We ran DFT-r2SCAN on triclinic MnCuO2 (space group #2) and found that its electron effective mass is 1.01 m_e. We ran BLYP+U on Ba2FeTeO6 (space group P4/mmm) (P4/mmm order with 67% unlike pairs) and found that its calculated band gap is 0.0 eV. When BaSi2 (space group P6/mmm) (at 1 GPa) is calculated with RPBE, the volume is 26 Å³/atom. When BaSi2 (P6/mmm) at ambient pressure is measured, the volume is 26.87 Å³/atom (diffraction). When monoclinic WSeTe (space group #6) (biaxially strained by +2% in the (001) plane, cell otherwise fixed) is calculated with PBE+D3(BJ), the mean distance to the nearest neighbour is 2.652 Å, the shortest distance from Te to its first shell of neighbours is 2.710 Å and the longest distance from Te to its first shell of neighbours is 2.840 Å. We ran MACE-MPA-0 (machine-learned potential) on Hf3ZrC4 (space group Pm-3m) and found that its formation energy is -1.0 eV/atom. When orthorhombic Cu5Ni5La2 (space group #47) is calculated with DFT-PBE, the largest spin moment on one atom is 0.000 μB. We ran DFT-PBE on rhombohedral TaLiN2 (space group #166) and found that its calculated smallest direct gap is 1.916 eV. We ran DFT-PBEsol on hexagonal WTaN2 (space group #187) (-2.25% isotropic strain within the (10-10) plane) and found that its lattice constant c is 5.614 Å, its density is 16.20 g/cm³, its mean distance to the nearest neighbour is 2.161 Å, its shortest distance from N to its first shell of neighbours is 2.154 Å, its longest distance from N to its first shell of neighbours is 2.197 Å and its strain normal to the (10-10) plane is 1.627 %. We ran SevenNet-l3i5 (machine-learned potential) on tetragonal TiMo2Ta2C5 (space group #139) and found that its lowest optical phonon at the zone centre (negative if imaginary) is 70.49 cm⁻¹. When monoclinic Ni3PtGeSi3 (space group #6) (under uniaxial strain of -1% in the [100] direction) is calculated with DFT-PBEsol, the density of states within about 0.2 eV of the Fermi level is 0.285 states/eV per atom, the energy relative to the unstrained cell is 0.823 meV/atom and the uniaxial stress, positive in tension is -1.951 GPa. When WMoCo6 (space group P-6m2) is calculated with DFT-PBE, the lattice constant a is 5.103 Å, the lattice constant c is 4.087 Å, the density is 11.41 g/cm³, the mean distance to the nearest neighbour is 2.496 Å, the shortest distance from Mo to its first shell of neighbours is 2.541 Å and the longest distance from Mo to its first shell of neighbours is 2.552 Å. We ran rSCAN on orthorhombic OsCa2O4 (space group #64) and found that its calculated band gap is 0.0 eV. We ran DFT-PBEsol on triclinic scandium orthotantalate (space group #2) (+1.5% strain along the [100] axis, no transverse cell relaxation) and found that its static dielectric constant is 21. We ran PBE0@PBE on tetragonal HgCs2O2 (space group #139) (+1% isotropic strain within the (001) plane) and found that its calculated smallest direct gap is 4.348 eV. When cubic GaOsCa2O6 (space group #225) is calculated with DFT-PBEsol (remark: not the ground state), the bulk modulus is 178 GPa. When GeSi2O6 (space group C222) is calculated with BLYP, the calculated smallest direct gap is 4.316 eV. We ran GFN1-xTB (tight binding) on rhombohedral SnGe7Si2 (space group #160) (+2.25% isotropic strain within the (0001) plane) and found that its volume is 25 Å³/atom. When tetragonal VHfO4 (space group #119) is calculated with LAK, the density of states within about 0.2 eV of the Fermi level is 0.612 states/eV per atom, the spin polarisation near the Fermi level is 100 % and the largest spin moment on one atom is 1.100 μB. We ran PBE+D3(BJ) on orthorhombic GaAl3Sr (space group #66) and found that its calculated band gap is 0.0 eV. When tetragonal AlW2 (space group #136) is calculated with DFT-PBE, the elastic constant C33 is 483.9 GPa and the elastic constant C44 is 99.12 GPa. When cubic Ga2ScAu (space group #225) is calculated with DFT-PBE, the volume is 18 Å³/atom. We ran WC on CaAl2C2 (space group P2/m) and found that its lowest optical phonon at the zone centre (negative if imaginary) is 158.5 cm⁻¹. When monoclinic Ta2S5 (space group #10) (at a pressure of 3 GPa) is calculated with LAK (remark: doubtful: it includes the strain energy of another functional's geometry), the enthalpy relative to the Cmmm structure is 0.330 meV/atom. We ran PET-OMat-S (machine-learned potential) on rhombohedral SnGe4Se5 (space group #160) and found that its formation energy is -0.3 eV/atom. We ran PBE+D3(BJ) on monoclinic NbW3S4Te4 (space group #6) (-2.4% isotropic strain within the (010) plane) and found that its density of states within about 0.4 eV of the Fermi level is 0.333 states/eV per atom, its energy relative to the unstrained cell is 8.449 meV/atom and its mean in-plane stress, positive in tension is -2.869 GPa. We ran SCAN on a two-dimensional structure of GeBi2Te4 and found that its calculated smallest direct gap is 0.644 eV. We ran DFT (LDA) on rhombohedral BiYTe3 (space group #160) (+1.6% isotropic strain within the (0001) plane) and found that its calculated band gap is 0.8 eV. When rhombohedral BiRuSc2O6 (space group #146) (+0.75% isotropic strain within the (0001) plane) is calculated with DFT-PBEsol, the density of states within about 0.2 eV of the Fermi level is 0.488 states/eV per atom, the spin polarisation near the Fermi level is -97.68 % and the largest spin moment on one atom is 0.809 μB. When RbCeOSe (space group Pmm2) (+3.6% biaxial strain in the (001) plane) is calculated with DFT-PBEsol, the magnetic moment is 0.2 μB/atom. We ran PET-OMat-S (machine-learned potential) on monoclinic Fe4B3 (space group #15) and found that its shear modulus (Hill average) is 141.9 GPa, its Young's modulus (Hill average) is 353.8 GPa, its Poisson's ratio (Hill average) is 0.246, its longitudinal speed of sound in a polycrystal is 7.712 km/s, its transverse speed of sound in a polycrystal is 4.474 km/s and its elastic Debye temperature is 722.7 K. When cubic perovskite lead hafnium oxide (input space group Pmmm, No. 47) is calculated with DFT (LDA), the volume is 14 Å³/atom. When PbHfO3 (Pbam) is measured, the volume is 14.12 Å³/atom (diffraction). We ran HSE06@PBE on CdPbS2 (space group P-4m2) (on the lattice of CdHgS2) and found that its calculated smallest direct gap is 1.628 eV.